## orthorhombic Al4NAs2Sb (space group Pmm2)
r2SCAN results
unit-cell parameter a: 3.871 Å
b-axis length: 3.895 Å
lattice constant c: 10.70 Å

## GaAlP2 (space group Pmc21)
PBE results
unit-cell parameter a: 3.885 Å
b-axis length: 6.723 Å
lattice constant c: 6.390 Å

## triclinic GeSiN2O (space group P1)
r2SCAN results
unit-cell parameter a: 2.978 Å
b-axis length: 4.774 Å
lattice constant c: 5.301 Å

## monoclinic In3Se2S (space group Cm)
PBE+D3(BJ) results
unit-cell parameter a: 16.54 Å
b-axis length: 3.974 Å
lattice constant c: 12.30 Å
mass density: 5.284 g/cc
average nearest-neighbor distance: 2.603 Å
lattice angle β of the conventional cell: 123.9 degrees

## orthorhombic Ag3Sb (space group Pmm2), Cd at the Ag position (CdAg) (site 3 of 3), 16.7% Cd
PBE results
unit-cell parameter a: 3.231 Å
b-axis length: 4.697 Å
lattice constant c: 5.506 Å
mean distance between the dopant and its 12 nearest neighbours: 3.080 Å
volume change per atom: 3.632 %

## monoclinic Ge2SiN4 (space group P21/m), O at the N position (ON) (site 2 of 4), 12.5% O
r2SCAN results
unit-cell parameter a: 7.915 Å
b-axis length: 3.048 Å
lattice constant c: 7.985 Å
mean distance between the dopant and its 3 nearest neighbours: 1.907 Å
volume change per atom: 3.195 %

## tetragonal SnGeO4 (space group P-421m)
PBE results
unit-cell parameter a: 4.652 Å
lattice constant c: 6.151 Å
mass density: 6.371 g/cc
average nearest-neighbor distance: 1.946 Å
minimum nearest-neighbour distance: 1.923 Å

## hexagonal InS (space group P63/mmc)
PBE+D3(BJ) results
unit-cell parameter a: 3.876 Å
lattice constant c: 16.16 Å
mass density: 4.639 g/cc
average nearest-neighbor distance: 2.531 Å
average spacing between adjacent layers: 8.081 Å
observed: InS (orthorhombic, Pnnm): density 5.2 g/cm³ (298 K)

## monoclinic Sn4Cu3Au (space group P2/m), Bi at the Sn position (BiSn) (next to 2 Au and 4 Cu), 1 in 16
PBE results
unit-cell parameter a: 5.220 Å
b-axis length: 4.266 Å
lattice constant c: 7.430 Å
mean distance between the dopant and its 6 nearest neighbours: 2.866 Å
volume change per atom: 1.047 %

## orthorhombic SiSn (space group Amm2)
PBEsol results
unit-cell parameter a: 4.245 Å
b-axis length: 8.430 Å
lattice constant c: 11.97 Å
mass density: 4.551 g/cc
average nearest-neighbor distance: 2.501 Å
minimum pair distance r_min (H atoms omitted): 2.382 Å

## monoclinic NbTaSc2O8 (space group P2), Cd at the Sc position (CdSc) (site 1 of 2), 1 in 4
PBEsol results
unit-cell parameter a: 4.842 Å
b-axis length: 5.728 Å
lattice constant c: 5.130 Å
mean distance between the dopant and its 6 nearest neighbours: 2.234 Å
volume change per atom: 2.453 %

## NiAg3In2 (space group Pm)
r2SCAN results
unit-cell parameter a: 4.947 Å
b-axis length: 4.720 Å
lattice constant c: 5.133 Å
mass density: 9.669 g/cc
average nearest-neighbor distance: 2.795 Å
average distance from Ni to its 12 nearest neighbors: 2.898 Å

## monoclinic Ge3Si4 (space group Cm), P at the Si position (PSi) (site 3 of 8), 6.25% P
r2SCAN results
unit-cell parameter a: 12.91 Å
b-axis length: 3.924 Å
lattice constant c: 11.68 Å
mean distance between the dopant and its 4 nearest neighbours: 2.393 Å
volume change per atom: -0.473 %

## MgCd3S4 (space group R3m), Au substituting for Mg, 1 in 4
PBEsol results
unit-cell parameter a: 4.099 Å
lattice constant c: 39.94 Å
mean distance between the dopant and its 4 nearest neighbours: 2.473 Å
volume change per atom: -0.208 %

## NaLiNb2O6 (space group R3), Zn substituting for Li, 1 in 4
PBEsol results
unit-cell parameter a: 5.336 Å
lattice constant c: 13.77 Å
mean distance between the dopant and its 6 nearest neighbours: 2.194 Å
volume change per atom: -0.395 %

## tetragonal Cd6Ca2SiGe (space group P4mm)
PBEsol results
unit-cell parameter a: 6.169 Å
lattice constant c: 5.976 Å

## monoclinic Bi4Sb2Te9 (space group C2/m)
PBE+D3(BJ) results
unit-cell parameter a: 20.27 Å
b-axis length: 4.346 Å
lattice constant c: 14.21 Å
mass density: 7.491 g/cc
average nearest-neighbor distance: 3.063 Å
lattice angle β of the conventional cell: 127.9 degrees

## hexagonal AgLa3SiS7 (space group P63)
r2SCAN results
unit-cell parameter a: 10.49 Å
lattice constant c: 5.816 Å
observed: a = 10.39 Å (hexagonal)

## In2Ga2As3Sb (space group P3m1)
rev-vdW-DF2 results
unit-cell parameter a: 4.256 Å
lattice constant c: 14.17 Å

## hexagonal Co3Si (space group P63/mmc)
PBEsol results
unit-cell parameter a: 4.890 Å
lattice constant c: 3.903 Å
observed: a = 4.98, c = 4.07 Å (powder)

## wurtzite ZnSe
PBEsol results
unit-cell parameter a: 3.974 Å
lattice constant c: 6.529 Å
mass density: 5.369 g/cc
average nearest-neighbor distance: 2.437 Å
minimum nearest-neighbour distance: 2.437 Å
observed: a = 3.996, c = 6.54 Å (hexagonal), density 5.26 g/cm³ (wurtzite, 300 K)

## InGa2Al3N6 (space group P3m1), Si substituting for N (site 6 of 6), 1 in 18
PBEsol results
unit-cell parameter a: 3.239 Å
lattice constant c: 15.92 Å
mean distance between the dopant and its 3 nearest neighbours: 2.355 Å
volume change per atom: 4.366 %

## pyrite-type SiAs2, Te at the As position (TeAs), 1 in 16
PBEsol results
unit-cell parameter a: 6.078 Å
mean distance between the dopant and its 4 nearest neighbours: 2.668 Å
volume change per atom: 2.350 %

## monoclinic Ge5Si2 (space group C2/m)
PBEsol results
unit-cell parameter a: 13.15 Å
b-axis length: 3.971 Å
lattice constant c: 11.89 Å
lattice angle β of the conventional cell: 95.78 degrees